Calculated properties

Br3CuMn in P2_1/m was studied in r²SCAN+U+rVV10 shifted to the HSE06 gap, where its refractive index at long wavelengths equals 2.01, its electronic permittivity equals 4.04, its refractive index at 589 nm equals 2.07, its birefringence at long wavelengths equals 0.036, its birefringence at 589 nm equals 0.043 and its Abbe number equals 24.
Al2SSe3Zn in P1 was studied in r²SCAN shifted to the HSE06 gap, where its refractive index at long wavelengths equals 2.33, its electronic permittivity equals 5.43, its refractive index at 589 nm equals 2.44, its birefringence at long wavelengths equals 0.012, its birefringence at 589 nm equals 0.017 and its Abbe number equals 17.
Within r²SCAN+U shifted to the HSE06 gap, Fe2O6Ra3 in I4/mmm is found to have a refractive index at long wavelengths of 2.09, an electronic permittivity of 4.38, a refractive index at 589 nm of 2.17, a birefringence at long wavelengths of 0.044, a birefringence at 589 nm of 0.063 and a Abbe number of 17.
Within r²SCAN shifted to the HSE06 gap, cesium fluorosilicate in Fm-3m is found to have a refractive index at long wavelengths of 1.42, an electronic permittivity of 2.02, a refractive index at 589 nm of 1.43, a Abbe number of 110, an onset of direct absorption at 1 per μm of 9.90 eV and a theoretical onset above band gap of 0.57 eV. In experiments on it, the refractive index is 1.39 (at 589.3 nm).
Within r²SCAN shifted to the HSE06 gap, MgAlO(PO4) in P21/c is found to have a refractive index at long wavelengths of 1.55, an electronic permittivity of 2.39, a refractive index at 589 nm of 1.56, a birefringence at long wavelengths of 0.004, a birefringence at 589 nm of 0.005 and a Abbe number of 84.
Within r²SCAN shifted to the HSE06 gap, AgMgAlCl6 in P-31c is found to have a refractive index at long wavelengths of 1.79, an electronic permittivity of 3.22, a refractive index at 589 nm of 1.82, a birefringence at long wavelengths of 0.003, a birefringence at 589 nm of 0.002 and a Abbe number of 44.
K2MgPuSe4 in P2/m was studied in r²SCAN+rVV10 shifted to the HSE06 gap, where its refractive index at long wavelengths equals 2.42, its electronic permittivity equals 5.84, its refractive index at 589 nm equals 2.67, its birefringence at long wavelengths equals 0.339, its birefringence at 589 nm equals 0.587 and its onset of direct absorption at 1 per μm equals 1.59 eV.
Within r²SCAN+rVV10 shifted to the HSE06 gap, 3R-tantalum(IV) sulfide is found to have a refractive index at long wavelengths of 4.87, an electronic permittivity of 23.7, a refractive index at 589 nm of 2.67, a birefringence at long wavelengths of 2.935, a birefringence at 589 nm of 0.481 and an onset of direct absorption at 1 per μm of 0.55 eV.
FI5PaRb2 in I4mm was studied in r²SCAN+rVV10 shifted to the HSE06 gap, where its refractive index at long wavelengths equals 1.79, its electronic permittivity equals 3.22, its refractive index at 589 nm equals 1.83, its birefringence at long wavelengths equals 0.028, its birefringence at 589 nm equals 0.028 and its Abbe number equals 29.
Within r²SCAN+U+rVV10 shifted to the HSE06 gap, CsBiVI6 in P312 is found to have a refractive index at long wavelengths of 2.10, an electronic permittivity of 4.42, a refractive index at 589 nm of 2.24, a birefringence at long wavelengths of 0.081, a birefringence at 589 nm of 0.116 and a Abbe number of 10.
CuF4Zn in C2/c was studied in r²SCAN shifted to the HSE06 gap, where its refractive index at long wavelengths equals 1.53, its electronic permittivity equals 2.33, its refractive index at 589 nm equals 1.54, its birefringence at long wavelengths equals 0.057, its birefringence at 589 nm equals 0.062 and its Abbe number equals 69.
GaO4RbSi in P31c was studied in r²SCAN shifted to the HSE06 gap, where its refractive index at long wavelengths equals 1.58, its electronic permittivity equals 2.49, its refractive index at 589 nm equals 1.59, its birefringence at long wavelengths equals 0.014, its birefringence at 589 nm equals 0.015 and its Abbe number equals 68. In the lab, GaO4RbSi (phase not stated) shows a refractive index of 1.576 (at 589 nm).
silicon dioxide in R-3 was studied in r²SCAN shifted to the HSE06 gap, where its refractive index at long wavelengths equals 1.39, its electronic permittivity equals 1.93, its refractive index at 589 nm equals 1.40, its birefringence at long wavelengths equals 0.002, its birefringence at 589 nm equals 0.002 and its Abbe number equals 87. Measurements on SiO2 (amorphous) find a refractive index of 1.458 (visible) and an electronic permittivity of 2.13. Measurements on SiO2 (quartz, P3121) find a size of the birefringence of 0.009 (approximate value).
Within r²SCAN shifted to the HSE06 gap, RbCmO2 in R-3m is found to have a refractive index at long wavelengths of 1.95, an electronic permittivity of 3.81, a refractive index at 589 nm of 2.00, a birefringence at long wavelengths of 0.106, a birefringence at 589 nm of 0.122 and a Abbe number of 26.
K5CuSb2 in R-3m was studied in r²SCAN+rVV10 shifted to the HSE06 gap, where its refractive index at long wavelengths equals 2.51, its electronic permittivity equals 6.32, its refractive index at 589 nm equals 3.28, its birefringence at long wavelengths equals 0.449, its birefringence at 589 nm equals 1.227 and its onset of direct absorption at 1 per μm equals 2.00 eV.
Within r²SCAN+rVV10 shifted to the HSE06 gap, BiBr6CsNa2 in R3 is found to have a refractive index at long wavelengths of 1.91, an electronic permittivity of 3.66, a refractive index at 589 nm of 1.99, a birefringence at long wavelengths of 0.002, a birefringence at 589 nm of 0.001 and a Abbe number of 17.
PbGeO3 in R-3 was studied in r²SCAN shifted to the HSE06 gap, where its refractive index at long wavelengths equals 1.93, its electronic permittivity equals 3.72, its refractive index at 589 nm equals 1.98, its birefringence at long wavelengths equals 0.009, its birefringence at 589 nm equals 0.009 and its Abbe number equals 25. Experiment gives PbGeO3 (phase not stated) a refractive index of 2.042 (mean index).
K2Na2Sb2F10·3H2O in Cmcm was studied in r²SCAN shifted to the HSE06 gap, where its refractive index at long wavelengths equals 1.52, its electronic permittivity equals 2.31, its refractive index at 589 nm equals 1.54, its birefringence at long wavelengths equals 0.036, its birefringence at 589 nm equals 0.037 and its Abbe number equals 45.
Within r²SCAN shifted to the HSE06 gap, rhodium trifluoride in R-3c is found to have a refractive index at long wavelengths of 2.07, an electronic permittivity of 4.29, a refractive index at 589 nm of 2.20, a birefringence at long wavelengths of 0.059, a birefringence at 589 nm of 0.076 and a Abbe number of 10.
KNiPaS3 in Cmcm was studied in r²SCAN shifted to the HSE06 gap, where its refractive index at long wavelengths equals 2.82, its electronic permittivity equals 7.93, its refractive index at 589 nm equals 3.57, its birefringence at long wavelengths equals 0.808, its birefringence at 589 nm equals 1.562 and its onset of direct absorption at 1 per μm equals 1.60 eV.
Sr2VS4 in Pnn2 was studied in r²SCAN+rVV10 shifted to the HSE06 gap, where its refractive index at long wavelengths equals 2.42, its electronic permittivity equals 5.86, its refractive index at 589 nm equals 1.57, its birefringence at long wavelengths equals 0.110, its birefringence at 589 nm equals 0.279 and its onset of direct absorption at 1 per μm equals 1.77 eV.
BaHAsO4·H2O in Pbca was studied in r²SCAN shifted to the HSE06 gap, where its refractive index at long wavelengths equals 1.64, its electronic permittivity equals 2.70, its refractive index at 589 nm equals 1.66, its birefringence at long wavelengths equals 0.013, its birefringence at 589 nm equals 0.013 and its Abbe number equals 61. As measured, BaHAsO4(H2O)1 (phase not stated) has a refractive index of 1.635 (at 589 nm).
Within r²SCAN+rVV10 shifted to the HSE06 gap, La4N2Se3 in Pnma is found to have a refractive index at long wavelengths of 2.60, an electronic permittivity of 6.74, a refractive index at 589 nm of 2.80, a birefringence at long wavelengths of 0.071, a birefringence at 589 nm of 0.102 and an onset of direct absorption at 1 per μm of 2.75 eV.
Within r²SCAN+U shifted to the HSE06 gap, NiMnO(BO3) in Pc is found to have a refractive index at long wavelengths of 2.06, an electronic permittivity of 4.25, a refractive index at 589 nm of 2.22, a birefringence at long wavelengths of 0.214, a birefringence at 589 nm of 0.315 and an onset of direct absorption at 1 per μm of 2.35 eV.